DFT results

compound  symmetry  system  expt.  method  remark  result
V6BiSb  P-6m2  +2% biaxial strain in the (11-20) plane  -  PET-MAD-S 1.6 (machine-learned potential)  -  V/N 16.2 A^3/atom
ZnSnO2  P4/nmm  -  -  PBE+D3(BJ)  -  enthalpy of formation -1.19 eV atom⁻¹
SiC  Cm  -  SiC (R3m): volume = 10.33 Å³/atom (diffraction)  optB86b-vdW  -  V/N 11.2 A^3/atom
monoclinic Br2 Cl2 Mg1 Mn1  C2/m  -  -  rVV10  -  volumetric mass density 3.420 g/cm3; avg. NN distance rNN 2.599 Å; a 12.35 Å; b 3.759 Å; lattice parameter c 6.543 Å; β (conventional cell) 97.83 °
Na2BaMgPNO8  P3  +2.4% uniaxial strain along [11-20]  -  PET-OMAD-S (machine-learned potential)  -  total energy per atom referenced to zero strain 2.362 meV/atom; uniaxial normal stress (compression negative) 2.691 GPa
TiTaCoAl  Pmmm  +3.38% shear strain between [001] and [100]  -  DFT-PBE  -  avg. NN distance rNN 2.689 Å; shortest Ti nearest-neighbour distance 2.689 Å; longest Ti–X distance (X = first-shell neighbor) 2.876 Å
B2 CoSi  -  -  -  DFT-PBEsol  -  net spin moment 0.24 μB/atom
orthorhombic Al1 Ga1 In1 P3  Imm2  under biaxial strain of +3% in the (001) plane  -  PBE+D3(BJ)  -  effective mass of electrons 0.12 m_0
PtRh3CuAl3  P4mm  -  -  DFT-PBE  -  enthalpy of formation -0.85 eV atom⁻¹
orthorhombic ordered ZnS0.2Se0.6Te0.2  Imm2  under biaxial strain of -1.6% in the (001) plane  -  DFT-PBE  -  V/N 23.6 A^3/atom
Mn5Si3-type Nb5Si3  -  under biaxial strain of -1% in the (11-20) plane  unstrained Nb5Si3 (D8_8, P63/mcm): a = 7.52, c = 5.238 Å; unstrained Nb5Si3 (hexagonal, P63/mcm): density = 7.05 g/cm³ (stabilized by carbon, nitrogen and boron)  DFT-PBEsol  -  a 7.463 Å; lattice parameter c 5.169 Å; volumetric mass density 7.246 g/cm3; avg. NN distance rNN 2.579 Å; shortest Nb nearest-neighbour distance 2.570 Å; longest Nb–X distance (X = first-shell neighbor) 3.259 Å
In2GaSb3  Imm2  -  -  DFT-PBE  -  a 4.592 Å; b 13.77 Å; lattice parameter c 6.497 Å; volumetric mass density 5.371 g/cm3; avg. NN distance rNN 2.755 Å
rhombohedral ordered Cd0.5Zn0.5O  R3m  uniaxially strained by +3% along [0001]  -  WC  -  theoretical bandgap energy 0.00 eV
Pb2SnTiO6  Amm2  -  -  SevenNet-0 (machine-learned potential)  -  V/N 13.8 A^3/atom
monoclinic Ge1 N4 Si2  P21/m  under biaxial strain of -0.5% in the (010) plane  -  DFT-PBEsol  doubtful  effective mass of electrons 0.43 m_0
Ni3AgZn4  Cmmm  -  -  DFT-PBEsol  -  V/N 12.4 A^3/atom
cubic Cs1 I6 Pt1 Rb1  F-43m  under biaxial strain of -1.6% in the (111) plane  -  DFT-PBEsol  -  total energy per atom referenced to zero strain 1.807 meV/atom; avg. in-plane stress (+ = tension) -0.474 GPa
cubic N1 Ti1  Fm-3m  in the unit cell of ZrN  unstrained N1 Ti1 (cubic, Fm-3m): shear modulus = 192 GPa; unstrained N1 Ti1 (rock-salt, Fm-3m): Young's modulus = 466 GPa  RPBE  -  electronic density of states near the Fermi level (within about 0.2 eV) 0.632 states/eV per atom; ⟨vF⟩ 5.126 10⁵ m/s; polycrystalline shear modulus in the Voigt-Reuss-Hill approximation 72.51 GPa; Young's modulus E in the Hill approximation 167.0 GPa; elastic modulus C11 126.5 GPa; elastic modulus C12 56.66 GPa
Sn4C3Ge  P63mc  -  -  LAK  -  electronic density of states near the Fermi level (within about 0.4 eV) 0.151 states/eV per atom
monoclinic ordered Si0.5Ge0.5  Cm  -  -  DFT-PBEsol  -  shortest Si nearest-neighbour distance 2.368 Å; longest Si–X distance (X = first-shell neighbor) 2.421 Å
cubic Ag2 Ni1 Sn1  Fm-3m  -  -  DFT-PBEsol  -  electronic density of states near the Fermi level (within about 0.2 eV) 0.501 states/eV per atom; ⟨vF⟩ 6.489 10⁵ m/s
HfTaCN  P3m1  on the lattice of HfWCN  -  DFT-r2SCAN  -  electronic density of states near the Fermi level (within about 0.2 eV) 0.597 states/eV per atom; ⟨vF⟩ 3.350 10⁵ m/s
rock-salt VN  Fm-3m  -  volume = 8.82 Å³/atom (293 K, diffraction)  DFT-PBE  -  V/N 8.7 A^3/atom
tetragonal Bi1 Ca6 Cl6 P1  P4/mmm  -  -  DFT-r2SCAN  doubtful: it includes the strain energy of another functional's geometry  enthalpy of formation -2.17 eV atom⁻¹
hexagonal Ca1 Li1 P1  P-62m  -  -  DFT-PBEsol  without LO-TO splitting  highest phonon wavenumber at q = 0 (without LO–TO splitting) 398 1/cm
monoclinic Hf1 Mo1 Si5 W2  Cm  -  -  DFT-PBEsol  -  enthalpy of formation -0.32 eV atom⁻¹
monoclinic Al2 Cl2 Cu2 P1 Sb1  C2  under biaxial strain of +0.8% in the (100) plane  -  DFT-PBE  -  V/N 26.1 A^3/atom
HfVS4  P-3m1  -2% biaxial strain in the (0001) plane  -  DFT-PBE  -  net spin moment 0.17 μB/atom
rhombohedral Ga1 O3 Sc1  R3m  -  -  DFT-PBE  -  enthalpy of formation -2.44 eV atom⁻¹
luzonite-type In0.25Ga0.75As  -  in the unit cell of Al3InAs4  In0.25Ga0.75As (alloy, F-43m): band gap = 1.18 eV (film, strained on GaAs, optical measurement)  DFT-r2SCAN  -  theoretical min. direct gap 0.546 eV
tetragonal Si1 Ta1  I-4m2  -  -  r2SCAN+rVV10  -  electronic density of states near the Fermi level (within about 0.2 eV) 0.480 states/eV per atom; ⟨vF⟩ 6.859 10⁵ m/s
Sc2TaNbO8  P2  +6.75% shear strain between [010] and [100]  -  optB88-vdW  -  total energy per atom referenced to zero strain 11.97 meV/atom; shearing stress (τ) 4.795 GPa